Simulation summary

rhombohedral antimony tritelluride (Sb$_2$Te$_3$) in R$\bar{3}$m
functional: DFT (LDA)
atomic volume: 31 Å³ per atom
measured: volume = 31.97 Å³/atom (302 K, diffraction)

rhombohedral PbB$_2$SnO$_6$ in R$\bar{3}$
functional: HSE06@PBE
theoretical energy gap: 4.8 eV

trigonal GaBBi$_2$ in P3m1
functional: DFT-PBEsol
electronic DOS in a window of about ±0.2 eV centered on the Fermi energy: 0.235 states/eV per atom
mean Fermi speed: 4.296 10⁵ m/s

rhombohedral La$_2$YAlO$_6$ in R$\bar{3}$
functional: DFT-PBEsol
remark: doubtful: it includes the strain energy of another functional's geometry
E$_f$: -3.5 eV atom⁻¹

trigonal AlCu$_2$InO$_4$ in P$\bar{3}$m1
functional: MACE-MPA-0 (machine-learned potential)
Hill-averaged shear modulus G$_H$: 42.73 GPa
Young's modulus (Voigt–Reuss–Hill average): 115.5 GPa
stiffness matrix element C11: 172.8 GPa
stiffness matrix element C12: 81.48 GPa
stiffness matrix element C13: 87.89 GPa
stiffness matrix element C33: 378.4 GPa

In2Ga2As3F3 in R3
functional: DFT-PBE
electronic DOS in a window of about ±0.2 eV centered on the Fermi energy: 0.197 states/eV per atom

cubic Be$_4$TeSe$_7$ in F$\bar{4}$3m
functional: DFT-PBE
mass density: 4.044 g/cm³
average distance from each atom to its closest neighbor: 2.272 angstrom
cell length a: 10.56 angstrom
mean distance between the Se site and its first-shell neighbors: 2.228 angstrom

Ti5FeSn3 in P63/mcm
functional: DFT-PBE
largest single-site spin moment (m$_{max}$): 0.020 Bohr magnetons

rhombohedral InGaCuO$_4$ in R3m, uniaxial strain ∥ [11$\bar{2}$0]: +0.75%
functional: r²SCAN+D4
magnetic moment per atom: 0.1 Bohr magnetons per atom

rock-salt scandium mononitride in Fm$\bar{3}$m, biaxially strained by +1.2% in the (001) plane
functional: PW91
theoretical energy gap: 0.0 eV
measured: unstrained ScN (Fm-3m): band gap = 0.9 eV

KBBF (KBe$_2$BO$_3$F$_2$)
functional: DFT (LDA)
electron band mass: 0.59 m_0

trigonal InGa$_3$Se$_2$S$_2$ in P3m1, biaxially strained by -1.5% in the (0001) plane
functional: optB88-vdW
theoretical energy gap: 1.0 eV